DFT-PBE predicts that Ga3AlPAs3 [Amm2, #38] (+0.8% [010] uniaxial strain) has a hole mass (harmonic mean over directions) of 0.121 m_e, an energy relative to the unstrained cell of 0.457 meV/atom and a uniaxial stress, positive in tension of 0.865 GPa. Stillinger-Weber (force field) predicts that an ultrathin sheet of tungsten sulfide WS2 (in-plane strain: +1.5%, biaxial) has an energy relative to the unstrained cell of 5.978 meV/atom and a mean in-plane stress, positive in tension of 2.186 N/m. In the lab, unstrained CdS (P63mc) shows a volume of 25.12 Å³/atom (diffraction). SevenNet-0 (machine-learned potential) gives wurtzite CdS [P63mc] (-0.8% biaxial strain in the (0001) plane) a volume of 26.0 Å³/atom. B3LYP predicts that the lithium niobium bismuth oxide Li2NbBiO6 [R3, #146] has a calculated smallest direct gap of 3.267 eV. DFT-PBE gives CrAs2P2 [P2_1/c, #14] a volume of 17.6 Å³/atom. Measurements on AuSn (P63/mmc) find a formation enthalpy of -30.5 kJ/mol, or -0.158 eV/atom (hexagonal, 298 K). PET-OMat-S (machine-learned potential) predicts that δ-AuSn [P6_3/mmc, #194] has an energy of formation of -0.21 eV/atom. DFT-PBE predicts that the scandium gold carbide ScAuC2 [P4/nmm, #129] has a density of 8.229 g/cm³, a mean distance to the nearest neighbour of 1.816 Å, a lattice constant a of 3.685 Å, a lattice constant c of 7.903 Å and a mean distance from the Au site to its 8 nearest neighbours of 2.534 Å. DFT-PBE predicts that CuPt-ordered GaAlAs2 has an energy of formation of -0.42 eV/atom. DFT-PBE gives the cesium cadmium zinc bromide Cs6CdZnBr10 [I-42m, #121] (under biaxial strain of +3% in the (001) plane, other dimensions fixed) a calculated smallest direct gap of 3.232 eV. Experiment gives CdSiAs2 (I-42d) a formation enthalpy of -74.5 kJ/mol. DFT-PBE gives CdSiAs2 [R3m, #160] (remark: doubtful: it includes the strain energy of another functional's geometry) an energy of formation of 0.06 eV/atom. Experimentally, Ag (Fm-3m) has a C44 of 46.1 GPa, a Poisson's ratio of 0.37 (fcc, annealed), a longitudinal speed of sound of 3.71 km/s, a transverse speed of sound of 1.677 km/s (298 K) and a Debye temperature of 215 K (fcc, 298 K). DFT-PBEsol predicts that Ag has an elastic constant C44 of 53.32 GPa, a Poisson's ratio (Hill average) of 0.367, a longitudinal speed of sound in a polycrystal of 3.922 km/s, a transverse speed of sound in a polycrystal of 1.800 km/s and an elastic Debye temperature of 236.6 K. DFT-PBEsol predicts that the lead hafnium titanium oxide Pb2HfTiO6 [P4mm, #99] has a hole mass (harmonic mean over directions) of 0.509 m_e.